{"compound": "chalcopyrite CuAlSe2", "space_group": "I-42d", "method": "PBEsol+D3(BJ)", "computed largest gap near EF [eV]": 1.177, "computed occupied-unoccupied gap [eV]": 1.177, "lab value": "band gap 2.6 eV"}
{"compound": "calcium indium oxide", "space_group": "Cmcm", "system": "P at the O position (next to 2 Ca and 3 In), substituted fraction x = 1/16", "method": "DD-PBE0", "remark": "doubtful", "computed largest gap near EF [eV]": 1.547, "lab value": "undoped CaIn2O4 (Pnma): band gap 3.2 eV (powder, approximate, RuO2-loaded photocatalyst)"}
{"compound": "InBiO4", "space_group": "P2/c", "system": "neutral O vacancy (next to 2 Bi and 1 In), simulation box of 24 atoms", "method": "rMS-RPBEl", "computed largest gap near EF [eV]": 0.873, "computed occupied-unoccupied gap [eV]": 0.873}
{"compound": "PbCdSe2", "space_group": "R3m", "system": "P substituting for Se (3-fold site), 1 in 14", "method": "optB86b-vdW", "computed largest gap near EF [eV]": 0.649, "computed occupied-unoccupied gap [eV]": 0.000}
{"compound": "TiGeTe4", "system": "neutral Te-on-Ti antisite in a sheet, simulation box of 36 atoms", "method": "DFT (LDA)", "computed largest gap near EF [eV]": 0.394, "computed occupied-unoccupied gap [eV]": 0.394}
{"compound": "YLuN2", "space_group": "P-3m1", "method": "DFT-r2SCAN", "computed largest gap near EF [eV]": 0.403, "computed occupied-unoccupied gap [eV]": 0.403}
{"compound": "UPb2TeO8", "space_group": "P21/c", "system": "neutral O vacancy (site 1 of 4), simulation box of 24 atoms", "method": "DSH", "computed largest gap near EF [eV]": 3.755, "computed occupied-unoccupied gap [eV]": 3.755}
{"compound": "ordered PbS0.75Se0.25", "space_group": "P2/m", "system": "neutral Se-on-S antisite (site 1 of 3), simulation box of 32 atoms", "method": "DFT-HSE06", "computed largest gap near EF [eV]": 0.680, "computed occupied-unoccupied gap [eV]": 0.680}
{"compound": "InSbSTe2", "space_group": "P1", "system": "neutral Te vacancy (site 2 of 4), simulation box of 30 atoms", "method": "r2SCAN+D4", "computed largest gap near EF [eV]": 0.564, "computed occupied-unoccupied gap [eV]": 0.564}
{"compound": "Ga2Al4As5Sb", "space_group": "R3", "system": "Ge substituting for Al (next to 4 As), 1 in 16", "method": "CAM-B3LYP", "remark": "doubtful", "computed largest gap near EF [eV]": 1.971, "computed occupied-unoccupied gap [eV]": 1.971, "cell spin magnetic moment [μ_B]": 1}
{"compound": "SnSi3O8", "space_group": "C2", "system": "neutral O vacancy (site 1 of 4), 24-atom cell", "method": "r2SCAN+rVV10", "computed largest gap near EF [eV]": 3.816, "computed occupied-unoccupied gap [eV]": 3.816}
{"compound": "AuGaTe2", "space_group": "P1", "system": "neutral Te vacancy (site 4 of 4), 32-atom cell", "method": "PBE0", "remark": "doubtful: the k-mesh, or the interpolation on it, may be too coarse", "computed largest gap near EF [eV]": 0.999, "computed occupied-unoccupied gap [eV]": 0.999}
{"compound": "high-temperature hexagonal barium aluminum oxide", "system": "Zr at the Al position, substituted fraction x = 1/12", "method": "AM05", "computed largest gap near EF [eV]": 3.274, "computed occupied-unoccupied gap [eV]": 0.365, "lab value": "BaAl2O4 (P63): optical gap 6.5 eV (roughly, at 10 K, by ultraviolet excitation spectroscopy, on a powder)"}
{"compound": "LaY2Lu3O9", "space_group": "Cm", "system": "neutral Lu vacancy (site 2 of 3), simulation box of 30 atoms", "method": "DFT-HSE06", "computed largest gap near EF [eV]": 2.952, "computed occupied-unoccupied gap [eV]": 1.596, "cell spin magnetic moment [μ_B]": 3, "largest atomic spin magnetic moment [μ_B]": 0.855}
{"compound": "3R beta-CuCNS", "system": "Co at the Cu position, 25% Co-doped", "method": "DFT-r2SCAN", "computed largest gap near EF [eV]": 1.510, "computed occupied-unoccupied gap [eV]": 1.510, "lab value": "undoped CuCNS (beta, hexagonal (rhombohedral), R3m): band gap 3.6 eV (powder, UV-visible absorption)"}
{"compound": "La4Ti3O12", "space_group": "R-3", "method": "DFT-HSE06", "computed largest gap near EF [eV]": 4.572, "computed occupied-unoccupied gap [eV]": 4.572, "lab value": "band gap 3.9 eV (powder, diffuse reflectance)"}
{"compound": "gallium monoarsenide", "space_group": "P42/mnm", "system": "Sn at the As position, substituted fraction x = 1/16", "method": "DFT-HSE06", "remark": "doubtful: the cell isn't fully relaxed", "computed largest gap near EF [eV]": 0.769, "computed occupied-unoccupied gap [eV]": 0.000, "lab value": "undoped GaAs (zincblende, F-43m): band gap 1.42 eV (300 K, spectroscopic ellipsometry)"}
{"compound": "Mo3S4", "space_group": "R-3", "system": "Cr substituting for Mo, 1 in 12", "method": "r2SCAN+rVV10", "computed largest gap near EF [eV]": 0.321, "computed occupied-unoccupied gap [eV]": 0.000, "lab value": "undoped Mo3S4 (Mo6PbS8 type, R-3): band gap 0 eV (a metal, no gap)"}
{"compound": "FrTl3I4", "space_group": "Cmmm", "system": "neutral Tl-on-I antisite (next to 1 Fr and 5 Tl), 32-atom cell", "method": "DFT-PBEsol", "computed largest gap near EF [eV]": 1.382, "computed occupied-unoccupied gap [eV]": 0.019}
{"compound": "K2Li2SSe", "space_group": "P4mm", "system": "neutral K vacancy (14-fold site), simulation box of 24 atoms", "method": "AM05", "computed largest gap near EF [eV]": 3.043, "computed occupied-unoccupied gap [eV]": 0.000}
{"compound": "RbLiSiF6", "space_group": "P312", "system": "neutral F vacancy, simulation box of 27 atoms", "method": "r2SCAN+D4", "computed largest gap near EF [eV]": 5.142, "computed occupied-unoccupied gap [eV]": 1.961}
{"compound": "monoclinic Cu2SiS3", "system": "In at the Si position, substituted fraction x = 1/6", "method": "DFT-HSE06", "computed largest gap near EF [eV]": 2.208, "computed occupied-unoccupied gap [eV]": 0.000, "lab value": "undoped Cu2SiS3 (Cc): band gap 2.56 eV (powder)"}
{"compound": "ordered AlSb0.75P0.25", "space_group": "P-43m", "system": "Si at the Sb position, 8.33% Si-doped", "method": "DFT-HSE06", "computed largest gap near EF [eV]": 1.305, "computed occupied-unoccupied gap [eV]": 0.000}
{"compound": "Re2SSe3", "space_group": "P-1", "system": "P substituting for Se (site 2 of 3), 1 in 18", "method": "RS-DDH", "computed largest gap near EF [eV]": 0.782, "computed occupied-unoccupied gap [eV]": 0.782, "cell spin magnetic moment [μ_B]": 1, "largest atomic spin magnetic moment [μ_B]": 0.270}